| Crystal | Space group | Case | Theory | Remark | Result | measured |
|---|---|---|---|---|---|---|
| C15 Co2Ta | #227 | - | PBEsol+SOC | - | N(E) within ~0.2 eV of E_F 1.453 states/eV per atom; maximum site-projected spin moment 0.364 μ_B; magnitude of the largest atomic orbital magnetic moment 0.029 μ_B | - |
| L12 Co3Nb | #221 | +1.6% uniaxial deformation along [001] | WC | - | N(E) within ~0.2 eV of E_F 1.003 states/eV per atom; mean Fermi velocity ⟨v_F⟩ 2.587 10⁵ m/s | - |
| stannite CdCu2S4Sn | #121 | +1% uniaxial deformation along [100] | MACE-MPA-0+D3(BJ) (machine-learned potential) | - | average volume per atom 21 A^3/atom | - |
| LaMn2Sn2 | #139 | - | r²SCAN | - | heat of formation -0.5 eV/atom | - |
| AuCa4Cu3 | #25 | - | LDA | - | average volume per atom 22 A^3/atom | - |
| Ru7RhNi2 | P3m1 | - | LDA | - | N(E) within ~0.2 eV of E_F 1.002 states/eV per atom | - |
| AuBa2CoN | #123 | - | GGA-PBEsol | - | C33 250.4 GPa; C44 19.92 GPa; ν_H 0.301; v_L (polycrystal) 3.727 km s⁻¹; transverse sound velocity v_t of the polycrystalline aggregate 1.987 km s⁻¹; θ_D from elastic constants 234.3 K | - |
| Fe5MnPt4 | #123 | - | r²SCAN | - | net magnetization 2.0 μB per atom | - |
| O6Se2Zr | #164 | biaxially strained by -3% in the (0001) plane | r2SCAN+D3(BJ) | - | conduction-band effective mass 0.80 m_e | - |
| HgMg2S2Te | #156 | - | PET-OMAD-S (machine-learned potential) | - | polycrystalline shear modulus in the Voigt-Reuss-Hill approximation 12.23 GPa; Young's modulus (Voigt–Reuss–Hill average) 33.75 GPa; C11 66.07 GPa; C12 39.87 GPa; C13 33.98 GPa; C33 73.84 GPa | - |
| Au4Ta7V | #107 | - | r²SCAN | - | N(E) within ~0.4 eV of E_F 0.672 states/eV per atom | - |
| BaSrCa4P2Bi2 | I4mm | - | WC | doubtful | orientationally averaged effective hole mass (harmonic average) 0.426 m_e | - |
| PtS4Ta | #10 | - | r²SCAN | doubtful: it includes the strain energy of another functional's geometry | heat of formation -0.7 eV/atom | - |
| Ni3Ti | #11 | - | MACE-MPA-0 (machine-learned potential) | - | average volume per atom 12 A^3/atom | Ni3Ti (P63/mmc): volume 11.67 Å³/atom (diffraction) |
| Hf6CoSe2 | P-62m | +2.4% uniaxial strain along [1-100] | r²SCAN | - | N(E) within ~0.2 eV of E_F 0.488 states/eV per atom; E_strain 5.155 meV atom⁻¹; uniaxial stress (+ tensile, − compressive) 3.774 GPa | - |
| Br2Cl4K2Zr | #87 | - | HSE | - | unit-cell edge length a 7.299 Å; unit-cell edge length c 10.75 Å; volumetric mass density 2.732 g/cm³; mean nearest-neighbour (NN) spacing 2.688 Å | - |
| Mo2Se8TaW | #187 | biaxially strained by -1.5% in the (0001) plane | rev-vdW-DF2 | - | N(E) within ~0.4 eV of E_F 0.249 states/eV per atom; E_strain 6.536 meV atom⁻¹; mean biaxial stress (tension positive) -3.345 GPa | - |
| Nb4V4Ru4Al3Ga | P-43m | on the lattice of Nb4Mn4Ru4Al3Ga | optB88-vdW | - | calculated band gap 0.0 eV | - |
| Hf5Mn4Ru | #123 | - | MACE-MPA-0 (machine-learned potential) | without LO-TO splitting | highest-frequency Γ mode without LO–TO splitting 222 cm-1 | - |
| SSn5Te4 | #160 | biaxially strained by +3% in the (11-20) plane, cell otherwise fixed | GGA-PBEsol | - | mean nearest-neighbour (NN) spacing 2.973 Å; shortest Sn–neighbor distance in the first coordination shell 2.730 Å; maximum distance from Sn to its first-shell neighbors 3.459 Å | - |
| Al2InLaO6 | #155 | - | SCAN | - | average volume per atom 10 A^3/atom | - |
| NbPtS2SeTe | #1 | P1 ordered phase, 60% dissimilar pairs | rev-vdW-DF2 | - | average volume per atom 22 A^3/atom | - |
| Mo3ReS6Te2 | #8 | - | rev-vdW-DF2 | - | average volume per atom 20 A^3/atom | - |
| Bi2CoFeO8 | #65 | - | HSE | doubtful: the run may have ended in a false, metastable or unconverged electronic or spin state | net magnetization 0.4 μB per atom | - |